Computed values

Pb4SSe3 (C2/m) by PBEsol => bulk modulus K 55 GPa
β-GaS, In replacing S, 1 out of 16 by PBEsol+D3(BJ) (remark: doubtful) => net spin magnetic moment per cell 0.089 Bohr magnetons, max. atomic spin moment ms 0.015 Bohr magnetons
rhombohedral BaBiO3 (R-3), Se substituting for Bi (site 2 of 2), 1 in 6 by r2SCAN => unit-cell edge length a 6.155 Å, unit-cell parameter c 14.84 Å, mean dopant-site bond length (CN = 6) 1.836 Å, per-atom volume change ΔV/V0 -2.058 %
CaHfIr (P4/nmm) by r2SCAN+SOC (remark: doubtful: it includes the strain energy of another functional's geometry) => enthalpy of formation -0.67 eV atom⁻¹
rhombohedral rubidium lanthanum sulfide (RbLaS2) (R-3m) by GW (G₀W₀@r2SCAN) => calculated widest gap in the density of states around EF 4.471 eV, calculated energy gap between occupied and unoccupied states 4.471 eV [lab value: RbLaS2 (R-3m): band gap 3.84 eV (doped, band edge in photoluminescence excitation)]
monoclinic Li3TaNb2Co3Al3 (Cc) by r2SCAN => mean bond length at the Ta site for 14-fold coordination 2.763 Å
Fe3Pt2Pd3 (P-4m2) by WC => density of states within about 0.4 eV of the Fermi energy 0.927 states/eV per atom, spin polarization near EF -40.24 %, max. atomic spin moment ms 3.034 Bohr magnetons
SrCuNiF6 (C2) by r2SCAN+rVV10 => enthalpy of formation -2.77 eV atom⁻¹
orthorhombic francium cadmium telluride (Fr2CdTe2) (Ibam), In replacing Cd, 1 out of 6 by r2SCAN+D3(BJ) (remark: doubtful: it includes the strain energy of another functional's geometry) => substitution energy E_sub 0.84 eV
monoclinic magnesium ruthenium oxide (MgRuO4) (P2/c), (0 0 1)-oriented surface, 7.6 Å thick layer by BEEF-vdW (remark: doubtful: it includes the strain energy of another functional's geometry) => surface energy 1.00 J m⁻²
cubic Fe-Rh-Pt compound Fe4RhPt (F-43m), neutral Rh-on-Pt antisite, cell size N_atoms = 24 by r2SCAN => average outward breathing displacement of the defect's nearest neighbours -0.005 Å, largest displacement of a host atom 0.006 Å
trigonal molybdenum carbide (Mo2C) (P-31m), Pb replacing Mo, 1 out of 18 by HSE06 => substitution energy E_sub 4.30 eV
tetragonal zinc hafnium nitride (ZnHfN2) (I-42d), neutral N monovacancy, cell size N_atoms = 32 by HSE06 => calculated widest gap in the density of states around EF 1.315 eV, calculated energy gap between occupied and unoccupied states 0.491 eV, net spin magnetic moment per cell 1 Bohr magnetons, max. atomic spin moment ms 0.051 Bohr magnetons
monoclinic HgZn4SeS3Te (Pm) by Stillinger-Weber (force field) => transverse sound velocity vt of the polycrystalline aggregate 2.165 km s⁻¹, θD from the mean sound velocity 255.1 K
cubic Zr-Au-Zn compound ZrAuZn2 (F-43m), Al replacing Zn (next to 4 Au and 4 Zn), 1 out of 16 by HSE06 (remark: doubtful: it includes the strain energy of another functional's geometry) => substitution energy E_sub -0.04 eV
tetragonal Fe-Pt-Ni compound FePt2Ni (P4/mmm), Cu replacing Fe, 1 out of 8 by PBEsol => density of states within about 0.4 eV of the Fermi energy 0.893 states/eV per atom, spin polarization near EF -41.38 %, net spin magnetic moment per cell 34.01 Bohr magnetons, max. atomic spin moment ms 3.166 Bohr magnetons
(1 1 0) tetragonal V-Mo-Au compound V2MoAu surface (P4/mmm), 6.6 Å thick layer by HISS (remark: doubtful: it includes the strain energy of another functional's geometry) => surface energy 2.24 J m⁻²
tetragonal magnesium aluminum oxide (MgAl2O4) (I4_1/amd), Pd replacing Mg, 1 out of 4 by PBEsol => net spin magnetic moment per cell 1.999 Bohr magnetons, max. atomic spin moment ms 1.228 Bohr magnetons
TiCo3 (P63/mmc), (0001) surface, 10.3 Å film by PBEsol => work function Φ 4.88 eV
(1 0 1) cubic Ti6CSb2 surface (Fm-3m), 4.8 Å thick layer by BEEF-vdW => density of states within about 0.2 eV of the Fermi energy 1.323 states/eV per atom
(0001) rhombohedral Au-Sn-Bi compound Au3Sn3Bi surface (R-3), 12.1 Å thick layer by r2SCAN => average nearest-neighbour interatomic distance 2.812 Å, film thickness t from the outermost nuclear positions 9.537 Å, shortest nearest-neighbor distance 2.748 Å
monoclinic molybdenum nitride (Mo2N3) (Cm), neutral interstitial C atom, 30-atom supercell, N-rich conditions by HSE06 (remark: doubtful: it includes the strain energy of another functional's geometry) => ΔEf 3.12 eV
hexagonal tungsten molybdenum chromium nitride (W2MoCrN4) (P-6m2) by HSEsol => density of states within about 0.4 eV of the Fermi energy 0.418 states/eV per atom
cubic Zr-Rh-Zn-In compound ZrRhZnIn (F-43m), Ta replacing Zr, 1 out of 8 by HSE06 (remark: doubtful: it includes the strain energy of another functional's geometry) => substitution energy E_sub 1.07 eV
(1 0 0) monoclinic Zn2SiF8 surface (C2/m), 8.7 Å thick layer by r2SCAN => ionization potential 8.80 eV
orthorhombic barium indium gallium oxide (Ba2InGaO5) (Ima2), Cd replacing Ga, 1 out of 4 by PBEsol (remark: doubtful: the moment doesn't fit the electron count, so bands are partly filled on this k-mesh) => calculated widest gap in the density of states around EF 1.645 eV, calculated energy gap between occupied and unoccupied states 0.000 eV
monoclinic Sr-Zn-In compound Sr6ZnIn (C2/m), neutral Sr monovacancy (12-fold site), pure-element reservoirs, 32-atom supercell by PET-OMat-S (machine-learned potential) => ΔEf 0.63 eV
tetragonal Zn3Ga2Ge3N8 (P-4), Sb replacing Ge (site 1 of 2), Sb doping level: 8.33% by HSE06 => calculated widest gap in the density of states around EF 2.370 eV, calculated energy gap between occupied and unoccupied states 0.000 eV
triclinic KMgSbBr5Cl (P1) by PBEsol => Voigt–Reuss–Hill shear modulus 5.51 GPa, Hill Young's modulus EH 14.55 GPa, max. Γ phonon freq. (computed cell) 268.7 cm^-1, mixing enthalpy with respect to P312 KMgSbCl6 and P312 KMgSbBr6 -0.171 meV per atom, Poisson's ratio νH in the Hill approximation 0.320, longitudinal acoustic velocity (polycrystalline average) 2.463 km s⁻¹
In2Al4N3P3 (P1), neutral Al vacancy (site 1 of 4), 24-atom cell, from the pure elements by r2SCAN => ΔEf 1.22 eV
monoclinic magnesium tantalum oxide (MgTa2O6) (C2/m) by HSE06 (remark: doubtful) => conduction-band effective mass 1.44 m₀
K2LiInAs2 (Cmce), (110) surface, 14.8 Å film by HSE06 => calculated smallest direct gap 1.358 eV